Computed values

1. Zr3HfN4 in P4/mmm: r2SCAN meta-GGA volume per atom 11.9 Å3/atom
2. Hf3Ba3AsP5 in Cm: GGA-PBEsol volume per atom 23.9 Å3/atom
3. RaLi2GeTe2Se2 in Fmm2: r2SCAN meta-GGA volume per atom 30.1 Å3/atom
4. Bi6Sn3SbAs2 in C2/m: r2SCAN meta-GGA volume per atom 30.0 Å3/atom
5. Pd8InGa2 in Immm: PET-OMAD-S (machine-learned potential) volume per atom 15.2 Å3/atom
6. Co3AgPd2Sb6 in R-3: r2SCAN meta-GGA volume per atom 18.9 Å3/atom
7. ZnSbI in Cmcm: PET-OMAD-S+D3(BJ) (machine-learned potential) volume per atom 31.0 Å3/atom
8. Re2SeTe3 in P-1: HSE06+D3 volume per atom 24.2 Å3/atom
9. Zr4C2PSe in P-6m2: GGA-PBEsol volume per atom 15.7 Å3/atom
10. iridium monoboride in Pnma: OFR2 (remark: doubtful) volume per atom 11.5 Å3/atom
11. PtCr in P4/mmm: GGA-PBEsol volume per atom 13.2 Å3/atom
12. La6GaSb2 in P-62m: r2SCAN meta-GGA volume per atom 32.2 Å3/atom
13. SrMg2V2O8 in R3m: PET-OMat-S (machine-learned potential) volume per atom 13.0 Å3/atom
14. Ta2ZrN in P4/nmm: GGA-PBEsol volume per atom 15.1 Å3/atom
15. HfSrB2C2 in P-3m1: PET-MAD-S 1.6 (machine-learned potential) volume per atom 10.4 Å3/atom
16. BiHf2 in I4/mmm: PET-OMat-S (machine-learned potential) volume per atom 24.0 Å3/atom
17. Sr2CeO4 in Pbam: HSE06 hybrid DFT volume per atom 16.2 Å3/atom
18. ZnCaBa in P4/mmm: r2SCAN meta-GGA volume per atom 36.7 Å3/atom
19. LaZn4 in Cmcm: r2SCAN meta-GGA volume per atom 19.3 Å3/atom; vs lab value: volume 20.01 Å³/atom (296 K, diffraction)
20. V2W7 in P-3m1: GGA-PBEsol volume per atom 15.1 Å3/atom
21. KCs2I3 in P-3m1: GGA-PBEsol volume per atom 51.2 Å3/atom
22. Sc2AlP3 in C222: PET-OMAD-S (machine-learned potential) volume per atom 23.7 Å3/atom
23. MnB in Cmcm: r2SCAN+rVV10 volume per atom 8.3 Å3/atom; vs lab value: MnB (Pnma): volume 8.58 Å³/atom (diffraction)
24. Al2AgAu2Ca in P-3m1: SevenNet-0 (machine-learned potential) volume per atom 20.1 Å3/atom